First-principles data

monoclinic LiGaBr$_4$(010) in P2$_1$/c, terminated by Li over Br, from the bulk band edges
functional: HSE06 hybrid DFT
E$_{vac}$ − E$_{CBM}$: 3.2 eV

cubic YBiF$_6$(100) in Fm$\bar{3}$m, terminated by F over YBiF$_4$, from the bulk band edges
functional: HSE06 hybrid DFT
E$_{vac}$ − E$_{CBM}$: 2.6 eV

Ge4As2Te7 in R-3m, (0001) surface, ending in Te over As, from the bulk band edges
functional: HSE06 hybrid DFT
E$_{vac}$ − E$_{CBM}$: 4.0 eV

triclinic AgOF(11$\bar{1}$) in P$\bar{1}$, terminated by AgOF over AgOF, from the bulk band edges
functional: HSE06 hybrid DFT
E$_{vac}$ − E$_{CBM}$: 4.4 eV

β-SnSe(010) in Cmcm, terminated by Sn over Se, from the bulk band edges
functional: HSE06 hybrid DFT
E$_{vac}$ − E$_{CBM}$: 3.9 eV
lab value: SnSe (orthorhombic (GeS-type, Pnma)): electron affinity 4.03 eV ((100) face, photoemission plus optical absorption)

orthorhombic Ca$_3$MgO$_4$(010) in Pmmm, terminated by Ca$_2$O$_2$ over CaMgO$_2$, from the bulk band edges
functional: r2SCAN meta-GGA
E$_{vac}$ − E$_{CBM}$: -0.6 eV

triclinic AgNi(SO$_4$)$_2$(10$\bar{2}$) in P$\bar{1}$, terminated by O over O, from the bulk band edges
functional: HSE06 hybrid DFT
E$_{vac}$ − E$_{CBM}$: 7.2 eV

monoclinic SrPt$_2$S$_4$(010) in P2$_1$/m, terminated by half a layer of PtS$_2$ over SrPtS$_2$, PtS$_2$ and SrPtS$_2$, from the bulk band edges
functional: HSE06 hybrid DFT
E$_{vac}$ − E$_{CBM}$: 4.3 eV

rhombohedral Mg$_2$InSbO$_6$(11$\bar{2}$0) in R3, terminated by O over O and O, from the bulk band edges
functional: HSE06 hybrid DFT
E$_{vac}$ − E$_{CBM}$: 4.7 eV

perovskite LaRhO$_3$(100), terminated by 2 O over La, from the bulk band edges
functional: r2SCAN meta-GGA
E$_{vac}$ − E$_{CBM}$: 3.6 eV

monoclinic PdSO$_4$(11$\bar{1}$) in C2/c, terminated by O over SO, from the bulk band edges
functional: HSE06 hybrid DFT
E$_{vac}$ − E$_{CBM}$: 5.3 eV

K2NiF4-type SrLaCoO$_4$(110) in I4mm, terminated by half a layer of O over SrLaCoO$_2$, from the bulk band edges
functional: r2SCAN+U
E$_{vac}$ − E$_{CBM}$: 4.2 eV

columbite-type MgNb$_2$O$_6$(010), terminated by 6 O over Mg, from the bulk band edges
functional: HSE06 hybrid DFT
E$_{vac}$ − E$_{CBM}$: 3.3 eV

tetragonal Ba$_2$HfTe$_2$S$_2$(210) in I4/mmm, terminated by Ba$_2$HfTe$_2$S$_2$ over Ba$_2$HfTe$_2$S$_2$, from the bulk band edges
functional: r2SCAN+rVV10
E$_{vac}$ − E$_{CBM}$: 4.3 eV

zircon-type LuAsO$_4$(100), terminated by O over LuAsO$_2$, from the bulk band edges
functional: r2SCAN meta-GGA
E$_{vac}$ − E$_{CBM}$: 3.6 eV

triclinic Na$_6$Be$_8$O$_{11}$(10$\bar{1}$) in P$\bar{1}$, terminated by Na over Na and O, from the bulk band edges
functional: r2SCAN meta-GGA
E$_{vac}$ − E$_{CBM}$: -1.0 eV

TlBi2Cl7 in P-1, (100) surface, ending in Cl over Tl and Cl, from the bulk band edges
functional: HSE06 hybrid DFT
E$_{vac}$ − E$_{CBM}$: 3.3 eV

Ti2Pt2GaBi in I-42d, (112) surface, ending in half a plane of Ti over Ti and Pt, from the bulk band edges
functional: r2SCAN meta-GGA
E$_{vac}$ − E$_{CBM}$: 2.8 eV

orthorhombic La$_3$Gd$_5$O$_{12}$(011) in I2$_1$2$_1$2$_1$, terminated by GdO$_2$ over O and 2 La, from the bulk band edges
functional: HSE06 hybrid DFT
E$_{vac}$ − E$_{CBM}$: 0.1 eV

α-Mg$_3$Bi$_2$(0001), terminated by half a layer of Mg over Bi, from the bulk band edges
functional: r2SCAN+rVV10
E$_{vac}$ − E$_{CBM}$: 3.5 eV

beta-AgCuPO$_4$(010), terminated by AgCuO$_2$ over O, from the bulk band edges
functional: r2SCAN meta-GGA
E$_{vac}$ − E$_{CBM}$: 5.8 eV

AgCu2TaS4 in P-42m, (101) surface, ending in half a plane of AgCu over S, from the bulk band edges
functional: r2SCAN meta-GGA
E$_{vac}$ − E$_{CBM}$: 3.5 eV

monoclinic BaMoO$_4$(001) in C2/m, terminated by BaO$_2$ (out of BaO$_3$) over 2 O, from the bulk band edges
functional: r2SCAN meta-GGA
E$_{vac}$ − E$_{CBM}$: 2.3 eV

Ag2GaAlTe4 in I-4, (110) surface, ending in Te over AgGa, from the bulk band edges
functional: HSE06 hybrid DFT
E$_{vac}$ − E$_{CBM}$: 3.9 eV

K3FeO3 in C2/m, (110) surface, ending in O over K, from the bulk band edges
functional: HSE06 hybrid DFT
E$_{vac}$ − E$_{CBM}$: 0.2 eV

melilite-type Ba$_2$ZnGe$_2$OS$_6$(201), terminated by S over S, S and Ge, from the bulk band edges
functional: r2SCAN meta-GGA
E$_{vac}$ − E$_{CBM}$: 3.8 eV

tetragonal Ag$_2$MgSiS$_4$(112) in I$\bar{4}$, terminated by S over 2 S, from the bulk band edges
functional: HSE06 hybrid DFT
E$_{vac}$ − E$_{CBM}$: 4.1 eV

La5Gd3O12 in P1, (001) surface, ending in LaO2 over O and 2 La, from the bulk band edges
functional: r2SCAN meta-GGA
E$_{vac}$ − E$_{CBM}$: 0.2 eV

SbAsSe3 in P21/m, (012) surface, ending in Se over Se and Sb, from the bulk band edges
functional: r2SCAN+rVV10
E$_{vac}$ − E$_{CBM}$: 4.9 eV

Ba2YTaO6 in Fm-3m, (110) surface, ending in 2 O over Ba2YTaO2, from the bulk band edges
functional: HSE06 hybrid DFT
E$_{vac}$ − E$_{CBM}$: 1.6 eV

Mg3Fe4V6O24 in P-1, (021) surface, ending in half a plane of O over O, O, O, O, half a plane of O and O, from the bulk band edges
functional: r2SCAN+U
E$_{vac}$ − E$_{CBM}$: 5.5 eV

thortveitite-type Ca$_2$As$_2$O$_7$(110), terminated by 2 O over Ca, from the bulk band edges
functional: HSE06 hybrid DFT
E$_{vac}$ − E$_{CBM}$: 2.0 eV